First-principles data

| formula | space group | system | theory | remark | result | measured |
|---|---|---|---|---|---|---|
| ZrW3O8 | Cm | - | TASK | - | density of states within about 0.4 eV of the Fermi energy 0.308 states/eV per atom | - |
| PdSn | Pnma | - | AM05 | - | density of states within about 0.4 eV of the Fermi energy 0.258 states/eV per atom | - |
| Mn2PtAl3 | Pmmm | ferromagnetic alignment | PBEsol | - | density of states within about 0.4 eV of the Fermi energy 0.683 states/eV per atom; spin polarization near EF -54.84 %; highest spin magnetic moment among all atomic sites 1.472 μ_B | - |
| spinel MgV2O4 | Fd-3m | - | PBEsol | not the ground state | density of states within about 0.4 eV of the Fermi energy 0.649 states/eV per atom; spin polarization near EF 72.52 %; highest spin magnetic moment among all atomic sites 1.699 μ_B | ordered moment = 0.47 μB (for V, the component along c, at a low temperature, by neutron diffraction, on a single crystal) |
| Ru5Ni2Si2Ge2 | P3m1 | with the lattice vectors of Co5Ni2Si2Ge2 | revTPSS | - | density of states within about 0.4 eV of the Fermi energy 0.651 states/eV per atom | - |
| Mg3CdHf4Co6 | Pm | - | r²SCAN | - | density of states within about 0.4 eV of the Fermi energy 0.770 states/eV per atom | - |
| MnFe5CoGe | P2/m | +3% biaxial strain in the (100) plane, other dimensions held | r²SCAN | doubtful: the average over energy may be far from the value at the Fermi level itself, and can even change the other way | density of states within about 0.4 eV of the Fermi energy 0.667 states/eV per atom | - |
| Sc2Ni8ZnAu | P-4m2 | - | PBEsol | - | density of states within about 0.4 eV of the Fermi energy 0.898 states/eV per atom | - |
| Ta6MoW4Ru | Imm2 | - | BEEF-vdW | - | density of states within about 0.4 eV of the Fermi energy 0.589 states/eV per atom | - |
| Pt2CoPdNi4Si4 | Fmm2 | - | mBEEF | - | density of states within about 0.4 eV of the Fermi energy 0.377 states/eV per atom | - |
| Y3Ni4Ge4 | Immm | - | r²SCAN | - | density of states within about 0.4 eV of the Fermi energy 0.554 states/eV per atom; Hill shear modulus 78.69 GPa; aggregate Young's modulus Y (VRH) 194.4 GPa; Poisson's ratio from the Hill-averaged bulk and shear moduli 0.235; longitudinal sound speed in the polycrystalline material 5.627 km s⁻¹; shear sound speed (polycrystalline) 3.311 km s⁻¹ | - |
| La3Ag2NiGa2Sn | Amm2 | - | PBEsol | - | density of states within about 0.4 eV of the Fermi energy 0.668 states/eV per atom | - |
| WPtGe | Pnma | with the lattice vectors of TiPtGe | optB88-vdW | - | density of states within about 0.4 eV of the Fermi energy 0.526 states/eV per atom | - |
| SnSiFe6Ge4 | P6/mmm | - | r²SCAN | doubtful | density of states within about 0.4 eV of the Fermi energy 0.559 states/eV per atom | - |
| Ti3Co2Si3 | Cmcm | - | WC | - | density of states within about 0.4 eV of the Fermi energy 0.796 states/eV per atom | - |
| Ta6W5Nb | Immm | (001)-plane biaxial strain: -1% | LDA | - | density of states within about 0.4 eV of the Fermi energy 0.845 states/eV per atom | - |
| Y6SiGe5 | C2 | with the lattice vectors of Zr6SiGe5 | PBEsol | - | density of states within about 0.4 eV of the Fermi energy 0.604 states/eV per atom | - |
| Co5Pt2Pd | R3m | no spin | r²SCAN | - | density of states within about 0.4 eV of the Fermi energy 2.073 states/eV per atom | - |
| IrAlO4 | I4_1md | at p = 10 GPa | MS-B86bl | - | density of states within about 0.4 eV of the Fermi energy 0.291 states/eV per atom | - |
| WTa3Te8 | P-6m2 | at p = 2 GPa | HSE06 | - | density of states within about 0.4 eV of the Fermi energy 0.427 states/eV per atom | - |
| MnCdNi2 | I4/mmm | - | PBEsol | - | density of states within about 0.4 eV of the Fermi energy 0.444 states/eV per atom; highest spin magnetic moment among all atomic sites 3.506 μ_B; E_MCA (positive: easy axis, negative: easy plane) -0.010 meV per atom; magnetocrystalline anisotropy energy density (positive for an easy axis) -0.120 MJ/m³; element-resolved orbital moment for the most magnetic element 0.013 μ_B; Hill shear modulus 61.72 GPa | - |
| TiAlO3 | Pnma | - | SOGGA | - | density of states within about 0.4 eV of the Fermi energy 0.447 states/eV per atom; spin polarization near EF 95.68 %; highest spin magnetic moment among all atomic sites 0.908 μ_B | - |
| La2YNi9 | R-3m | - | OFR2 | - | density of states within about 0.4 eV of the Fermi energy 0.982 states/eV per atom | - |
| La2NiSb | Pnma | uniaxial [001] strain of +2% | HSE06 | - | density of states within about 0.4 eV of the Fermi energy 0.628 states/eV per atom; strain energy 1.658 meV per atom; uniaxial normal stress (compression negative) 0.955 GPa | - |